Simulation summary

Within PBE, PtPdSi2 (P21/m) is found to have an average volume per atom of 15.2 A^3/atom. Within PBE, Cu3VSe2S2 (Cmm2) (-1.2% biaxial strain in the (010) plane) is found to have an average volume per atom of 20.9 A^3/atom. AlB2N3 (R32) (at a pressure of 1 GPa) was studied in rVV10, where its average volume per atom equals 10.2 A^3/atom. Within PW91, CdHgTe2 (P3m1) is found to have an average volume per atom of 37.1 A^3/atom. Within PBE, Ca5Co2Cd (I4/mcm) is found to have an average volume per atom of 28.1 A^3/atom. Mg3SbAs (Cmme) (at 1.5 GPa) was studied in PET-MAD-S 1.6 (machine-learned potential), where its average volume per atom equals 25.2 A^3/atom. Nb2CoCu (P4/mmm) was studied in r²SCAN, where its average volume per atom equals 14.9 A^3/atom. Within PBEsol, cinnabar-type cadmium telluride is found to have an average volume per atom of 30.4 A^3/atom. Experimentally, CdTe (F-43m) has a volume of 34.01 Å³/atom (diffraction). Within PBEsol, In2Ga3As5 (R3m) (-0.75% biaxial strain in the (0001) plane) is found to have an average volume per atom of 24.6 A^3/atom. CaMnPb (P4/nmm) was studied in PET-OMat-S (machine-learned potential) (remark: not the ground state), where its average volume per atom equals 26.2 A^3/atom. Mg2Zn3S5 (R3m) was studied in PBEsol, where its average volume per atom equals 20.5 A^3/atom. PbSnO3 (Pm-3m) (at 20 GPa) was studied in CHGNet 0.3.0 (machine-learned potential), where its average volume per atom equals 12.7 A^3/atom. In experiments on PbSnO3 (Fd-3m) at ambient pressure, the volume is 15.39 Å³/atom (diffraction). La2AgInSb4 (P-4m2) (at 1.5 GPa) was studied in r²SCAN, where its average volume per atom equals 27.5 A^3/atom. Ag5HgSbO6 (P-31c) was studied in SevenNet-0 (machine-learned potential), where its average volume per atom equals 15.1 A^3/atom. Within PBEsol, Sn2Ge5Si (P3m1) (-1.6% biaxial strain in the (0001) plane) is found to have an average volume per atom of 24.7 A^3/atom. Mn3IrN (Pm-3m) was studied in PBE (remark: doubtful), where its average volume per atom equals 10.6 A^3/atom. Measurements on Mn3IrN (Pm-3m) find a volume of 11.98 Å³/atom (diffraction).